First-principles data

Within PBEsol, tetragonal MoGeSi (I4mm, no. 107) is found to have a lattice constant a of 3.242 Å, a c-axis lattice parameter of 8.002 Å, a theoretical density of 7.767 g/cc, a mean nearest-neighbour (NN) spacing of 2.615 Å and a separation of the closest pair of atoms of 2.613 Å.
orthorhombic PtNiGe₂ (Pmn2₁, no. 31) was studied in PBE, where its lattice constant a equals 3.643 Å, its b equals 5.583 Å, its c-axis lattice parameter equals 6.051 Å, its theoretical density equals 10.77 g/cc, its mean nearest-neighbour (NN) spacing equals 2.448 Å and its separation of the closest pair of atoms equals 2.436 Å.
trigonal CdHg₂S₃ (P3m1, no. 156) was studied in PBE, where its lattice constant a equals 4.230 Å, its c-axis lattice parameter equals 10.35 Å, its theoretical density equals 6.316 g/cc, its mean nearest-neighbour (NN) spacing equals 2.586 Å and its separation of the closest pair of atoms equals 2.577 Å.
hexagonal MgAl₃B₈ (P6/mmm, no. 191) was studied in PBE, where its lattice constant a equals 3.026 Å and its c-axis lattice parameter equals 13.30 Å.
Within PBEsol, a sodium substitutional on magnesium in cubic Mg₂OsH₆ (Fm-3m, no. 225) (1 of 8 replaced) is found to have a lattice constant a of 6.671 Å, an average of the 12 shortest interatomic distances from the doping site of 2.380 Å and a ΔV/V (per-atom volumes) of 2.663 %.
Within PBE, an indium substitutional on silicon (site 1 of 2) in tetragonal LuSi₂NbO₈ (I-4m2, no. 119) (1 of 8 replaced) is found to have a lattice constant a of 6.684 Å, a c-axis lattice parameter of 6.124 Å, an average of the 4 shortest interatomic distances from the doping site of 2.001 Å and a ΔV/V (per-atom volumes) of 3.332 %.
monoclinic SnZrS₄ (P2/m, no. 10) was studied in PBE+D3(BJ), where its lattice constant a equals 5.763 Å, its b equals 3.640 Å, its c-axis lattice parameter equals 6.395 Å, its theoretical density equals 4.189 g/cc, its mean nearest-neighbour (NN) spacing equals 2.555 Å and its average distance from Sn to its 6 nearest neighbors equals 2.584 Å.
Within PBE, trigonal SnGe₂Se₂Te (P3m1, no. 156) is found to have a lattice constant a of 4.147 Å and a c-axis lattice parameter of 10.72 Å.
laffittite (AgHgAsS₃) was studied in r²SCAN, where its lattice constant a equals 6.698 Å, its b equals 11.34 Å, its c-axis lattice parameter equals 7.845 Å, its theoretical density equals 5.849 g/cc, its mean nearest-neighbour (NN) spacing equals 2.343 Å and its angle between the a and c axes of the conventional cell equals 114.0 °. When it is measured, a = 6.643, c = 7.732 Å (X-ray diffraction, on the paper's own axes) and the density is 6.11 g/cm³ (laffittite).
triclinic Ga₇P₄As₂Sb (P1, no. 1) was studied in PBEsol, where its lattice constant a equals 3.957 Å, its b equals 6.844 Å and its c-axis lattice parameter equals 11.87 Å.
Within PBE+D3(BJ), trigonal Ga₈TeSe₇ (P3m1, no. 156) is found to have a lattice constant a of 3.818 Å and a c-axis lattice parameter of 32.03 Å.
In substituting for Sn (next to 1 Ge and 3 Si) in Sn2Ge3Si3 (P3m1) (12.5% In) was studied in r²SCAN, where its lattice constant a equals 4.084 Å, its c-axis lattice parameter equals 13.60 Å, its average of the 4 shortest interatomic distances from the doping site equals 2.554 Å and its ΔV/V (per-atom volumes) equals -0.352 %.